crystal, symmetry, method, volume per atom [Å3/atom], experiment
Au1 Hf1 N1 Ti1, Cmcm, PBEsol, 14.0, -
ScInAl2N4, C2/m, PET-OMat-S (machine-learned potential), 10.3, -
Pt5PdGe2Si, Amm2, PBEsol, 14.8, -
rhombohedral PbZrO3, R3c, PBEsol, 14.2, "PbZrO3 (Pbam): volume = 14.25 Å³/atom (300 K, diffraction)"
Ag1 Ba4 Mg3, P4/mmm, MACE-MPA-0 (machine-learned potential), 39.4, -
Hf1 S6 Sn1 Ti1, Cm, rev-vdW-DF2, 21.6, -
Ir2 La3 Ni1 Zn3, P-62m, r2SCAN, 20.5, -
S3 Zr1, P21/m, r2SCAN+D3(BJ), 20.8, -
Al4 Hf4 Ir4 Mn2 Ni1 Pt1, I-42m, HSE06, 15.0, -
ordered Hf0.75Ti0.25S, Fmm2, r2SCAN, 16.6, -
Mg1 Y1 Zn1, P-62m, PBEsol, 22.0, -
Fe8 Pt1, I4/mmm, MEAM (force field), 12.1, -
Ge2 Ni2 Pd1 Pt1 Si2, Pm, r2SCAN, 14.1, -
Ag1 B1 C4 N1 P3, R3m, HSE06, 25.2, -
Al1 Cr2 Ga11 Ti2, Fmm2, MACE-MPA-0 (machine-learned potential), 15.4, -
Au1 H2 Li1, R-3m, PET-OMAD-S (machine-learned potential), 10.0, -
BaSrCuGe, R3m, r2SCAN+rVV10, 34.8, -
Ge3 Mo2 Si3 Ti1, C2, PET-OMat-S (machine-learned potential), 14.6, -
As4 Cd1 Si2 Zn1, C2, PET-OMat-S (machine-learned potential), 23.5, -
MgBeGe2P4, I-4, r2SCAN, 19.7, -
Ti4N, Cmmm, PBEsol, 14.2, -
Au2 Mg1 Y1 Zn2, P-3m1, PET-MAD-S 1.6 (machine-learned potential), 18.9, -
Sr4Nb3SbO14, Cm, r2SCAN, 14.0, -
Pu1 Sb1 Te1, P4/nmm, PET-OMat-S (machine-learned potential), 28.4, -